{"formula": "L10 PdPt", "case": "(101) surface, thickness t = 11.4 Å", "xc": "r2SCAN+rVV10", "work function Φ [eV]": 5.54}
{"formula": "3R-niobium diselenide", "sg": "#160", "case": "2D form, 2-layer slab", "observed": "NbSe2 (P63/mmc): work function = 5.9 eV", "xc": "rev-vdW-DF2", "work function Φ [eV]": 5.76}